We ran GGA-PBEsol on Fe substituting for Cr in NbWCrN3 (space group Cm) (1 in 4) and found that its ΔE_sub is 0.7 eV.

We ran DFT-LDA on GaAl5Sb6 (space group R3, #146) and found that its theoretical maximum gap around the Fermi energy is 0.805 eV and its theoretical energy separation between the highest filled and lowest empty states is 0.805 eV.

When a (010) slab of AuAlS2 (space group P2/c, #13) (7.1 Å film) is calculated with HSE03 (remark: doubtful: it includes the strain energy of another functional's geometry), the surface energy σ is 0.1 J m⁻².

We ran GGA-PBEsol on TiNbAl2 (space group I-4m2, #119) and found that its N(E) within ~0.4 eV of EF is 0.655 states/eV per atom.

We ran GGA-PBEsol on a neutral missing sulfur atom (v(S)) in Hg4S2SeTe (space group I-42m, #121) (32-atom cell, from the pure elements) and found that its ΔEf is 1.2 eV.

When a neutral missing niobium atom (v(Nb)) (next to 4 S and 2 Se) in NbMoS2Se2 (space group Imm2, #44) (24-atom cell) is calculated with r2SCAN+rVV10, the N(E) within ~0.4 eV of EF is 0.269 states/eV per atom.

When Zr2Ta2MoC5 (space group Imm2, #44) is calculated with GGA-PBEsol, the K0 is 300 GPa.

We ran r²SCAN on neutral hydrogen in an interstitial position (H(i)) in Y4InSe3 (space group I4/mmm, #139) (32-atom cell) and found that its N(E) within ~0.4 eV of EF is 0.287 states/eV per atom.

We ran GGA-PBEsol on a (010) slab of PtAu4Ag (space group Cmc21, #36) (14.8 Å film) (remark: doubtful: this method may have relaxed the cell to another structure than the given one) and found that its work function φ is 5.1 eV.

When a zirconium substitutional on strontium (Zr(Sr)) in SrPdSn3 (space group I4mm, #107) (1 in 5) is calculated with r²SCAN, the ΔE_sub is 2.8 eV.

When a freestanding sheet of PtTa2S6 (space group C2/m, #12) (2 layers) is calculated with SCAN+rVV10, the N(E) within ~0.2 eV of EF is 0.114 states/eV per atom.

We ran HSE12+SOC on YTaN2O (space group Pmc21, #26) and found that its theoretical band gap is 4.0 eV. In experiments on YTaN2O (alloy, Pnma), the band gap is 2.1 eV (diffuse reflectance).